Calculated properties

Q: What does r²SCAN, for the best-conducting or the mean polarisation give for ZrNb3N4 (No. 221) (remark: above a zero of ε1 at 3.66 eV that is too damped to count)?
A: The lowest plasmon energy (best-conducting or mean polarization) is 16.02 eV.

Q: What does r²SCAN+rVV10 give for Sm3WO6(BO3) (No. 173)?
A: The mean atomic volume is 12.3 A^3/atom.

Q: What does DFT-r2SCAN give for Ca2GeSiN4 (No. 7)?
A: The net magnetization is 0.00 μB per atom.

Task: estimate the DFT-r2SCAN result for RuIn3 (P42/mnm).
Answer: electronic part of the relative permittivity at the r²SCAN level 21.70

Q: What does ensemble Monte Carlo (on r²SCAN's valleys corrected by HSE06) give for Mg2CdZn2Se5 (No. 44)?
A: The drop in electron drift velocity from its peak to its value at twice the peak field is 33 %, the peak drift velocity vp of electrons is 1.84 10⁷ cm/s, the E-field to attain 90% of max. electron velocity is 37 kV/cm, the electron mobility parallel to the electric field (Monte Carlo) is 600 cm² V⁻¹ s⁻¹, the field E_peak of maximum electron drift velocity is 49 kV/cm and the average carrier energy for electrons under a 100 kV/cm applied field is 0.996 eV.

Task: estimate the DFT-r2SCAN result for Ti3V (No. 63).
Answer: largest site-resolved magnetic moment 2.16 μB, magnetization 0.00 T and magnitude of the spin polarization at the Fermi level 0.00 %

Q: What does linear response in r²SCAN give for Zr2TiC3 (No. 71) (spin-orbit: if heavy)?
A: The electron-phonon mass enhancement parameter λ is 0.25.

Task: estimate the r²SCAN, quasi-harmonic to first order result for ZnMnSnO4 (No. 91).
Answer: average linear CTE at room temperature (r2SCAN) 7.0 ppm/°C, r²SCAN mean coefficient of linear thermal expansion (CLTE) between 300 and 1000 K 8.4 ppm/°C, thermodynamic Gruneisen parameter γth at room temperature from the r2SCAN meta-GGA 1.18 and thermal pressure coefficient αK_T at room temperature calculated with r²SCAN 3.21 MPa/K

Q: What does DFT-r2SCAN give for the (0001) hexagonal Ti5Si3 surface?
A: The workfunction is 3.18 eV.
Experimentally, Ti5Si3 (P63/mcm) has a work function of 3.71 eV.

Task: estimate the DFT-r2SCAN result for Bi3Te2Se (No. 164).
Answer: ρ 7.67 g/cc, signed distance to the hull of all other phases (positive above) 2 meV per atom, cohesive energy per atom 2.60 eV/atom and total density of states (TDOS) at EF 0.04 per eV per atom

Q: What does PET-MAD give for Al4B6O15 (R3) (temperature: 1600)?
A: The difference between the highest and lowest coefficients of linear thermal expansion along the lattice axes over 300–1600 K, from molecular dynamics with a universal machine-learning interatomic potential is 6.3 ppm/°C.

Q: What does HSE06 with independent particles, at long wavelengths give for MnCrO4 (No. 63)?
A: The static birefringence Δn (HSE06, IPA) is 0.128 and the HSE06 independent-particle refractive index in the long-wavelength limit is 2.35.

Task: estimate the DFT-r2SCAN result for La3InTe2 (No. 71).
Answer: formation energy per atom -1.44 eV/atom

Task: estimate the DFT-r2SCAN result for Zr5Al3C (No. 193).
Answer: ρ 5.41 g/cc, signed distance to the hull of all other phases (positive above) 61 meV per atom, cohesive energy per atom 5.77 eV/atom and total density of states (TDOS) at EF 0.67 per eV per atom

Task: estimate the r²SCAN+rVV10 result for PdPtTe3 (No. 166).
Answer: formation energy per atom -0.39 eV/atom

Task: estimate the DFT-r2SCAN result for TaPd2 (Immm).
Answer: bulk modulus B 224 GPa

Q: What does r²SCAN+U give for Fe11TiO16 (No. 58)?
A: The calculated Kane energy at the minimum direct band gap is 0.01 eV, the calculated absorption onset relative to the band gap is 0.35 eV, the birefringence at 589 nm is 0.061 and the refractive index n (λ = 589 nm) is 2.60.

Task: estimate the DFT-HSE06 result for Tl3SiTe3 (P-1).
Answer: calculated band gap 1.55 eV

Task: estimate the DFT-HSE06 result for Sr6BiAl(BO3)6 (No. 148).
Answer: net magnetization 0.00 μB per atom

Task: estimate the DFT-r2SCAN result for the (1 0 0) chalcopyrite ZnSiAs2 surface.
Answer: E_surf 0.91 J m⁻²

Q: What does r²SCAN+rVV10 give for B2 LiMg (Pm-3m)?
A: The current spin polarization (I_maj − I_min)/(I_maj + I_min) is 0.00 %, the rms group velocity of electrons at the Fermi energy is 10.26 10⁵ m/s, the minimum directional plasma frequency is 7.28 eV, the ρ0λ is 9.8 10⁻¹⁶ Ω m², the resistivity–mean free path product along the most favorable axis is 9.8 10⁻¹⁶ Ω m² and the ρλ figure of merit along the least favorable axis is 9.8 10⁻¹⁶ Ω m².

Task: estimate the HSEsol result for Rb2CdSnS4 (No. 121).
Answer: formation energy per atom -0.95 eV/atom

Q: What does r²SCAN linear response give for Ti5Co6In (No. 65) (transition: Curie)?
A: The mean-field Curie temperature from linear-response theory is 735 K, the θCW (linear response) is 731 K, the energy width of the spin-wave dispersion from a linear-response (LR) calculation is 830 meV and the spin wave stiffness coefficient calculated by the linear-response method is 993 meV Å².

Q: What does DFT-r2SCAN give for Ba4SnSb (No. 107)?
A: The ρ is 4.90 g/cc, the signed distance to the hull of all other phases (positive above) is 76 meV per atom, the cohesive energy per atom is 3.19 eV/atom and the total density of states (TDOS) at EF is 0.47 per eV per atom.

Task: estimate the DFT-r2SCAN result for CaMgS2 (No. 166).
Answer: net magnetization 0.00 μB per atom

Q: What does DFT-r2SCAN give for La2MgSnO6 (P21/c)?
A: The ρ is 6.61 g/cc, the signed distance to the hull of all other phases (positive above) is -13 meV per atom and the cohesive energy per atom is 6.06 eV/atom.

Task: estimate the Boltzmann equation in r²SCAN+D4 result for TiS3 (No. 11).
Answer: relative coherence contribution to the lattice thermal conductivity at room temperature (BTE, r2SCAN) 2.14 %, average κL at room temperature (BTE, r2SCAN) 8.57 W/mK, mean relative phonon linewidth at room temperature (dispersion-corrected r2SCAN) 2.5 %, smallest principal value of the lattice thermal conductivity tensor at room temperature from the Boltzmann transport equation with r²SCAN 1.49 W/mK and κL,max/κL,min (r2SCAN+vdW, 300 K) 11.1
Experiment gives it a thermal conductivity of 3.7 W/(m K) (polycrystal, 95% dense, 325 K, laser flash diffusivity).

Q: What does r²SCAN+rVV10 give for Nd3Cu3Sb4 (No. 220) (remark: 4f levels left out)?
A: The calculated minimum direct energy gap is 0.40 eV.

Task: estimate the DFT-r2SCAN result for the (0 1 0) Na4GaAl2Si3O12I surface (No. 9) (remark: may be polar).
Answer: E_surf 1.44 J m⁻²

Q: What does DFT-HSE06 give for La3Cu3Sb4 (No. 220)?
A: The mean atomic volume is 24.1 A^3/atom.

Task: estimate the HSE06+D3 result for Ga2SbP (No. 122).
Answer: frequency of the highest optical mode at Γ calculated with the HSE06 hybrid functional, neglecting LO–TO splitting 381 cm-1, fraction of the total IR intensity in the strongest line (HSE06) 30 %, IR intensity of the strongest mode (HSE06) 294 km/mol per formula unit, HSE06 total integrated infrared absorption intensity per unit volume 10.39 km/mol per Å³ and position of the strongest IR peak (HSE06) 381 cm-1

Task: estimate the r²SCAN+rVV10 result for Sn5Se7 (C2/m).
Answer: formation energy per atom -0.43 eV/atom